First-principles data

La3MgGa3Si2O14 in P321 | PBEsol | mean atomic volume 13 Å^3/atom
YZn5 in P6/mmm | r²SCAN | mean atomic volume 17 Å^3/atom; vs experimental value: volume 17.00 Å³/atom (diffraction)
Ta2B in I4/mcm | r²SCAN | mean atomic volume 14 Å^3/atom; vs experimental value: volume 13.56 Å³/atom (diffraction)
Sc2MgIn in Fm-3m | r²SCAN | mean atomic volume 22 Å^3/atom
WO3 in P212121 | r²SCAN | mean atomic volume 17 Å^3/atom; vs experimental value: WO3 (P21/c): volume 13.24 Å³/atom (diffraction)
Be10P2Se7 in P3m1 | r²SCAN+rVV10 | mean atomic volume 16 Å^3/atom
GeS in R3m | r²SCAN | mean atomic volume 26 Å^3/atom; vs experimental value: GeS (Pnma): volume 20.48 Å³/atom (diffraction)
Ca2Pd3Au in R-3m | r²SCAN | mean atomic volume 19 Å^3/atom